{"compound": "CdGeI4", "space_group": "C2/m", "system": "at 2 GPa", "method": "rev-vdW-DF2", "V/N [Å³ per atom]": 33.0}
{"compound": "Sr2LaRuO6", "space_group": "P-1", "method": "PBEsol", "V/N [Å³ per atom]": 14.5}
{"compound": "In4NP2Sb", "space_group": "P3m1", "method": "PET-OMat-S (machine-learned potential)", "V/N [Å³ per atom]": 25.8}
{"compound": "p-chloranil (C6Cl4O2)", "method": "vdW-DF-C09", "V/N [Å³ per atom]": 14.9, "experiment": "volume 17.01 Å³/atom (100 K, diffraction)"}
{"compound": "Ba2LuBiO6", "space_group": "R-3", "method": "r2SCAN", "V/N [Å³ per atom]": 15.6}
{"compound": "LaLuCu2O6", "space_group": "R32", "method": "r2SCAN", "V/N [Å³ per atom]": 11.0}
{"compound": "Hg2PoTe", "space_group": "P4/mmm", "method": "HSE12", "V/N [Å³ per atom]": 29.1}
{"compound": "BaAl2O4", "space_group": "P6322", "method": "PET-MAD-S 1.6 (machine-learned potential)", "V/N [Å³ per atom]": 14.9, "experiment": "volume 14.88 Å³/atom (diffraction)"}
{"compound": "NaVN2", "space_group": "Fd-3m", "method": "HSE06", "V/N [Å³ per atom]": 16.8}
{"compound": "FeCo2Ru5", "space_group": "Cmmm", "method": "SevenNet-0 (machine-learned potential)", "remark": "not the ground state; doubtful: it relaxed to a cell whose proportions differ from the given one's by over 8%", "V/N [Å³ per atom]": 12.7}
{"compound": "CaAgS2", "space_group": "P4/mmm", "method": "SevenNet-l3i5 (machine-learned potential)", "V/N [Å³ per atom]": 21.1}
{"compound": "rutile-type PdF2", "space_group": "P42/mnm", "system": "started as Pnnm", "method": "vdW-DF2", "V/N [Å³ per atom]": 14.8, "experiment": "volume 13.87 Å³/atom (diffraction)"}
{"compound": "MoRu6Co", "space_group": "Cmm2", "system": "under uniaxial strain of -1.6% in the [010] direction", "method": "PBEsol", "V/N [Å³ per atom]": 13.1}
{"compound": "Ca2Al2O5", "space_group": "Immm", "method": "MACE-MPA-0 (machine-learned potential)", "V/N [Å³ per atom]": 18.0}
{"compound": "CaWF6", "space_group": "Fm-3m", "method": "PET-OMat-S (machine-learned potential)", "V/N [Å³ per atom]": 19.7}
{"compound": "Ruddlesden–Popper Sr3Ti2O7", "space_group": "I4/mmm", "system": "ε_biax = -1.5% in the (110) plane", "method": "rigid-ion Morse (force field)", "V/N [Å³ per atom]": 12.8, "experiment": "unstrained Sr3Ti2O7 (I4/mmm): volume 12.92 Å³/atom (diffraction)"}
{"compound": "Pd9CuSn2", "space_group": "P4/mmm", "method": "r2SCAN", "V/N [Å³ per atom]": 15.5}
{"compound": "CaGe4O9", "space_group": "C2", "system": "ε_biax = +0.5% in the (010) plane", "method": "PBEsol", "V/N [Å³ per atom]": 12.2}
{"compound": "TaMoSi2C4", "space_group": "P3m1", "system": "P3m1-type order, 30% pairs of dissimilar atoms", "method": "r2SCAN", "V/N [Å³ per atom]": 12.0}
{"compound": "Pb3SeTe2", "space_group": "I4/mmm", "system": "at 3 GPa", "method": "BEEF-vdW", "V/N [Å³ per atom]": 32.4}
{"compound": "Si5C", "space_group": "P2/m", "system": "ε_biax = -1.5% in the (001) plane", "method": "Tersoff (force field)", "V/N [Å³ per atom]": 15.8}
{"compound": "Cs4Mg2Cd2Sb3As", "space_group": "Fmm2", "system": "at 1.5 GPa", "method": "HSE06", "V/N [Å³ per atom]": 33.4}
{"compound": "Nb2PdPtGe2", "space_group": "Pmc2_1", "method": "MACE-MPA-0 (machine-learned potential)", "V/N [Å³ per atom]": 15.9}
{"compound": "Mo2IrPt5", "space_group": "Amm2", "system": "-1% biaxial strain in the (001) plane", "method": "r2SCAN", "V/N [Å³ per atom]": 15.0}